DFT results

FeF3 (I41/amd)
functional: r2SCAN+U
incompressibility: 116 GPa
measured: FeF3 (R-3c): bulk modulus = 14 GPa (time-of-flight neutron powder diffraction to 8.28 GPa)